With GGA-PBE, we obtain for ZnPtY2 in P4/mmm a lattice parameter a of 3.555 Å and a unit-cell parameter c of 7.023 Å.

Calculations on P substituting for O (next to 1 Cd and 3 Zn) in CdZnO2 in R3m (7.14% P) with GGA-PBE yield a lattice parameter a of 3.493 Å, a unit-cell parameter c of 17.18 Å, a mean dopant-site bond length (CN = 4) of 2.400 Å and a relative change in volume per atom of 3.550 %.

Calculations on Hf2CO in R-3m with GGA-PBE yield a lattice parameter a of 3.260 Å, a unit-cell parameter c of 16.11 Å, a calculated density of 12.93 g/cm³, a ⟨d_NN⟩ of 2.278 Å and a minimum nearest-neighbour distance of 2.242 Å.

Calculations on a carbon substitutional on phosphorus in Ga3PAs2 in P3m1 (1 in 4) with GGA-PBE yield a lattice parameter a of 3.940 Å, a unit-cell parameter c of 9.743 Å, a mean dopant-site bond length (CN = 4) of 2.074 Å and a relative change in volume per atom of -3.876 %.

Calculations on Br substituting for S (site 2 of 3) in Sn2S3Se in P3m1 (under -1% of biaxial strain in the (0001) plane, 8.33% Br) with PBE+D3(BJ) yield a lattice parameter a of 3.669 Å, a unit-cell parameter c of 12.02 Å, a mean dopant-site bond length (CN = 3) of 2.851 Å and a relative change in volume per atom of 1.956 %.

With GGA-PBE, we obtain for a platinum substitutional on gold in AuPd6Fe in P4/mmm (1 in 4) a lattice parameter a of 3.940 Å, a unit-cell parameter c of 7.847 Å, a mean dopant-site bond length (CN = 12) of 2.805 Å and a relative change in volume per atom of -0.451 %.

With GGA-PBEsol, we obtain for L12 PtFe3 in Pm-3m a lattice parameter a of 3.678 Å. Experiment gives PtFe3 (Pm-3m) a = 3.75 Å (L12 cubic, 300 K).

Calculations on Bi substituting for Se in PdSe2 in Pa-3 (12.5% Bi) with rVV10 yield a lattice parameter a of 6.409 Å, a mean dopant-site bond length (CN = 4) of 2.749 Å and a relative change in volume per atom of 3.476 %.